Relaxed structures from a DFT study of Mo on In's site in InAs (F-43m)

They can include metastable forms, forms that only their symmetry keeps from distorting, and reference structures, such as a clean host or a free molecule. Many lattices were held, and may come from another functional.

A supercell with the defect (32 As, 31 In and 1 Mo atoms, charge +1, net moment 2 μB), relaxed in r2SCAN:
64
Lattice="0 12.2627 0 -12.2627 0 0 0 0 12.2627" pbc="T T T"
In -6.131 0 0
Mo 0 -0.001 0
In -3.054 3.054 0.021
In -6.131 6.131 0
In -0.001 6.132 0
In -9.208 9.208 0.022
As -10.825 1.436 1.437
As -1.437 10.825 1.437
As -4.604 1.532 1.531
As -7.678 4.584 1.53
As -1.532 4.604 1.532
As -10.731 7.658 1.533
As -4.585 7.678 1.53
As -7.658 10.731 1.532
In -3.054 0.022 3.054
In -6.133 3.068 3.068
In -0.021 3.054 3.054
In -9.194 6.129 3.069
In -3.068 6.133 3.068
In -12.241 9.209 3.055
In -6.13 9.195 3.068
In -9.208 12.242 3.054
As -7.677 1.53 4.585
As -1.531 1.532 4.604
As -10.733 4.584 4.585
As -4.599 4.6 4.6
As -7.663 7.663 4.6
As -1.53 7.678 4.585
As -10.731 10.732 4.605
As -4.584 10.733 4.584
In -6.131 -0.001 6.132
In 0 0 6.132
In -9.194 3.068 6.13
In -3.068 3.068 6.133
In -6.131 6.132 6.132
In 0 6.131 6.131
In -9.195 9.195 6.133
In -3.068 9.195 6.13
As -10.731 1.532 7.659
As -4.585 1.53 7.678
As -7.663 4.6 7.663
As -1.529 4.584 7.678
As -10.733 7.678 7.678
As -4.6 7.663 7.663
As -7.678 10.733 7.678
As -1.532 10.731 7.658
In -9.209 0.022 9.209
In -12.241 3.054 9.209
In -6.13 3.068 9.195
In -9.195 6.133 9.195
In -3.068 6.129 9.194
In -6.133 9.195 9.195
In -0.021 9.208 9.208
In -3.054 12.242 9.208
As -7.659 1.532 10.731
As -10.731 4.605 10.732
As -4.584 4.584 10.733
As -7.678 7.678 10.733
As -1.532 7.658 10.731
As -4.604 10.731 10.731
As -1.437 1.436 10.826
As -10.825 10.824 10.826
In -9.209 3.054 12.241
In -3.054 9.209 12.241

A supercell with the defect (108 As, 107 In and 1 Mo atoms, charge +1, net moment 2 μB), relaxed in r2SCAN:
216
Lattice="0 18.3941 0 -18.3941 0 0 0 0 18.3941" pbc="T T T"
In -12.251 0 0
In -6.143 0 0
Mo 0 0 0
In -9.197 3.067 0
In -3.051 3.052 0.023
In -12.274 6.12 -0.001
In -6.12 6.12 0.001
In 0 6.143 0
In -15.327 9.197 0
In -9.197 9.197 0
In -3.067 9.197 0
In -12.274 12.274 0.001
In -6.12 12.274 -0.001
In 0 12.252 0
In -15.342 15.343 0.023
In -9.197 15.328 0
As -16.96 1.434 1.434
As -1.434 16.96 1.434
As -10.727 1.533 1.534
As -4.607 1.531 1.531
As -13.818 4.576 1.531
As -7.664 4.598 1.532
As -1.531 4.606 1.531
As -16.861 7.667 1.534
As -10.737 7.657 1.529
As -4.598 7.663 1.532
As -13.797 10.731 1.532
As -7.658 10.737 1.529
As -1.534 10.727 1.534
As -16.863 13.787 1.531
As -10.731 13.796 1.532
As -4.577 13.818 1.531
As -13.788 16.863 1.531
As -7.667 16.86 1.534
In -9.197 0 3.066
In -3.051 0.023 3.051
In -12.264 3.062 3.062
In -6.136 3.071 3.071
In -0.023 3.052 3.051
In -15.332 6.13 3.062
In -9.198 6.132 3.064
In -3.071 6.136 3.071
In -12.263 9.196 3.064
In -6.131 9.199 3.064
In 0 9.197 3.066
In -15.323 12.259 3.071
In -9.195 12.263 3.064
In -3.062 12.264 3.062
In -18.371 15.343 3.051
In -12.258 15.323 3.071
In -6.13 15.332 3.062
In -15.342 18.371 3.051
As -13.818 1.531 4.577
As -7.664 1.531 4.598
As -1.531 1.531 4.607
As -16.863 4.576 4.577
As -10.734 4.595 4.595
As -4.6 4.6 4.6
As -13.799 7.661 4.595
As -7.665 7.665 4.597
As -1.532 7.663 4.598
As -16.863 10.731 4.598
As -10.729 10.729 4.597
As -4.595 10.733 4.595
As -13.794 13.794 4.6
As -7.661 13.799 4.595
As -1.531 13.818 4.577
As -16.863 16.863 4.607
As -10.731 16.863 4.598
As -4.577 16.863 4.577
In -12.274 -0.001 6.12
In -6.12 0.001 6.12
In 0 0 6.143
In -15.332 3.062 6.13
In -9.198 3.065 6.131
In -3.071 3.071 6.135
In -12.264 6.13 6.13
In -6.134 6.134 6.134
In -0.001 6.12 6.12
In -15.329 9.196 6.131
In -9.197 9.197 6.132
In -3.064 9.199 6.131
In -12.26 12.26 6.134
In -6.13 12.264 6.13
In 0.001 12.274 6.12
In -15.323 15.323 6.135
In -9.195 15.33 6.131
In -3.062 15.332 6.13
As -16.861 1.533 7.667
As -10.737 1.529 7.658
As -4.598 1.531 7.664
As -13.799 4.595 7.661
As -7.665 4.597 7.665
As -1.532 4.598 7.664
As -16.865 7.657 7.658
As -10.731 7.663 7.663
As -4.597 7.665 7.665
As -13.798 10.729 7.665
As -7.663 10.731 7.663
As -1.529 10.737 7.658
As -16.863 13.796 7.664
As -10.729 13.797 7.665
As -4.595 13.799 7.661
As -13.797 16.863 7.664
As -7.658 16.865 7.658
As -1.534 16.86 7.667
In -15.327 0 9.197
In -9.197 0 9.197
In -3.067 0 9.197
In -12.263 3.065 9.195
In -6.131 3.065 9.198
In 0 3.067 9.197
In -15.329 6.132 9.195
In -9.197 6.132 9.197
In -3.064 6.132 9.198
In -12.262 9.197 9.197
In -6.132 9.197 9.197
In 0 9.197 9.197
In -15.329 12.263 9.198
In -9.197 12.262 9.197
In -3.064 12.263 9.195
In -12.263 15.33 9.198
In -6.131 15.33 9.195
In 0 15.328 9.197
As -13.797 1.531 10.731
As -7.658 1.529 10.737
As -1.534 1.533 10.727
As -16.863 4.598 10.731
As -10.729 4.597 10.729
As -4.595 4.595 10.734
As -13.798 7.665 10.729
As -7.663 7.663 10.731
As -1.529 7.657 10.737
As -16.865 10.737 10.737
As -10.731 10.731 10.731
As -4.597 10.729 10.729
As -13.799 13.799 10.734
As -7.665 13.797 10.729
As -1.532 13.796 10.731
As -16.861 16.86 10.727
As -10.737 16.865 10.737
As -4.598 16.863 10.731
In -12.274 0.001 12.274
In -6.12 -0.001 12.274
In 0 0 12.251
In -15.323 3.071 12.258
In -9.195 3.065 12.262
In -3.062 3.062 12.264
In -12.26 6.134 12.26
In -6.13 6.13 12.264
In 0.001 6.12 12.274
In -15.329 9.199 12.262
In -9.197 9.197 12.262
In -3.064 9.196 12.262
In -12.264 12.264 12.264
In -6.134 12.26 12.26
In -0.001 12.274 12.274
In -15.332 15.332 12.264
In -9.198 15.33 12.262
In -3.071 15.323 12.258
As -16.863 1.531 13.788
As -10.731 1.531 13.797
As -4.577 1.531 13.818
As -13.794 4.6 13.794
As -7.661 4.595 13.799
As -1.531 4.576 13.818
As -16.863 7.663 13.797
As -10.729 7.665 13.798
As -4.595 7.661 13.799
As -13.799 10.733 13.799
As -7.665 10.729 13.798
As -1.532 10.731 13.797
As -16.863 13.818 13.818
As -10.734 13.799 13.799
As -4.6 13.794 13.794
As -13.818 16.863 13.818
As -7.664 16.863 13.797
As -1.531 16.863 13.788
In -15.342 0.023 15.342
In -9.197 0 15.327
In -18.371 3.052 15.342
In -12.258 3.071 15.323
In -6.13 3.062 15.332
In -15.323 6.136 15.323
In -9.195 6.132 15.329
In -3.062 6.13 15.332
In -12.263 9.199 15.329
In -6.131 9.196 15.329
In 0 9.197 15.327
In -15.332 12.264 15.332
In -9.198 12.263 15.329
In -3.071 12.259 15.323
In -12.264 15.332 15.332
In -6.136 15.323 15.323
In -0.023 15.343 15.342
In -3.051 18.371 15.342
As -13.788 1.531 16.863
As -7.667 1.533 16.861
As -16.863 4.606 16.863
As -10.731 4.598 16.863
As -4.577 4.576 16.863
As -13.797 7.663 16.863
As -7.658 7.657 16.865
As -1.534 7.667 16.861
As -16.861 10.727 16.861
As -10.737 10.737 16.865
As -4.598 10.731 16.863
As -13.818 13.818 16.863
As -7.664 13.796 16.863
As -1.531 13.787 16.863
As -10.727 16.86 16.861
As -4.607 16.863 16.863
As -1.434 1.434 16.96
As -16.96 16.96 16.96
In -15.342 3.052 18.371
In -3.051 15.343 18.371

A supercell with the defect (32 As, 31 In and 1 Mo atoms, charge +1, net moment 2 μB), relaxed in HSE06 with r2SCAN's correction to the forces for the k-mesh:
64
Lattice="0 12.2189 0 -12.2189 0 0 0 0 12.2189" pbc="T T T"
In -6.111 -0.001 0.001
Mo 0 -0.001 0
In -3.046 3.044 0.026
In -6.109 6.109 0
In -0.001 6.109 0.001
In -9.175 9.172 0.026
As -10.779 1.44 1.437
As -1.438 10.781 1.438
As -4.588 1.526 1.526
As -7.649 4.57 1.522
As -1.526 4.589 1.526
As -10.693 7.631 1.527
As -4.568 7.651 1.524
As -7.63 10.693 1.526
In -3.046 0.023 3.045
In -0.026 3.044 3.046
In -12.197 9.174 3.046
In -9.175 12.194 3.046
In -6.112 3.057 3.058
In -9.162 6.106 3.058
In -3.058 6.111 3.058
In -6.109 9.161 3.058
As -7.65 1.525 4.568
As -1.526 1.526 4.588
As -10.694 4.569 4.567
As -4.582 4.584 4.582
As -7.636 7.637 4.583
As -1.524 7.651 4.568
As -10.692 10.693 4.588
As -4.568 10.695 4.568
In -6.109 0 6.109
In -0.001 -0.001 6.111
In -9.163 3.056 6.108
In -3.057 3.057 6.112
In -6.11 6.109 6.11
In 0 6.109 6.109
In -9.162 9.162 6.113
In -3.058 9.161 6.108
As -10.692 1.527 7.63
As -4.567 1.525 7.649
As -7.635 4.584 7.635
As -1.522 4.57 7.649
As -4.583 7.637 7.636
As -10.694 7.651 7.65
As -7.649 10.697 7.649
As -1.526 10.693 7.63
In -9.173 0.024 9.173
In -12.196 3.046 9.174
In -6.108 3.057 9.162
In -9.162 6.111 9.162
In -3.058 6.106 9.162
In -6.113 9.162 9.163
In -0.026 9.172 9.175
In -3.046 12.193 9.175
As -7.63 1.527 10.692
As -10.692 4.589 10.692
As -4.567 4.569 10.694
As -1.527 7.631 10.693
As -7.65 7.651 10.694
As -4.588 10.693 10.693
As -1.438 1.44 10.779
As -10.779 10.78 10.779
In -9.173 3.046 12.195
In -3.046 9.173 12.197

A supercell with the defect (32 As, 31 In and 1 Mo atoms, charge +1, net moment 2 μB), relaxed in PBEsol with r2SCAN's correction to the forces for the k-mesh:
64
Lattice="0 12.2452 0 -12.2452 0 0 0 0 12.2452" pbc="T T T"
In -6.125 0.001 0.001
In -3.043 3.044 0.017
In -6.123 6.122 0
In -9.202 9.201 0.018
Mo -0.003 12.242 0.003
As -10.826 1.418 1.416
As -1.418 10.827 1.418
As -4.596 1.53 1.527
As -7.667 4.577 1.527
As -1.527 4.598 1.527
As -10.716 7.649 1.527
As -4.577 7.668 1.528
As -7.648 10.718 1.528
In -3.047 0.02 3.047
In -0.017 3.044 3.043
In -12.226 9.198 3.048
In -9.201 12.229 3.044
In -6.124 3.062 3.064
In -9.184 6.121 3.063
In -3.064 6.121 3.064
In -6.125 9.181 3.065
As -7.667 1.528 4.577
As -1.527 1.53 4.596
As -10.718 4.577 4.576
As -4.593 4.592 4.593
As -7.654 7.652 4.593
As -1.528 7.668 4.578
As -10.715 10.719 4.596
As -4.577 10.718 4.577
In -6.123 0 6.123
In 0 0 6.123
In -9.183 3.063 6.123
In -3.063 3.062 6.124
In -6.123 6.122 6.123
In 0 6.122 6.123
In -9.184 9.182 6.124
In -3.065 9.181 6.125
As -10.716 1.53 7.648
As -1.527 10.718 7.648
As -4.576 1.527 7.668
As -7.651 4.593 7.652
As -1.526 4.577 7.668
As -10.717 7.668 7.668
As -4.593 7.652 7.653
As -7.667 10.718 7.668
In -9.201 0.018 9.201
In -12.228 3.044 9.201
In -6.122 3.062 9.183
In -9.182 6.122 9.183
In -3.064 6.121 9.183
In -6.124 9.182 9.184
In -0.017 9.201 9.201
In -3.044 12.228 9.202
As -7.648 1.53 10.716
As -10.716 4.598 10.716
As -4.576 4.577 10.718
As -7.668 7.669 10.718
As -1.528 7.65 10.715
As -4.596 10.72 10.716
As -1.416 1.419 10.826
As -10.826 10.829 10.826
In -9.202 3.045 12.228
In -0.001 6.123 12.244
In -3.048 9.198 12.226
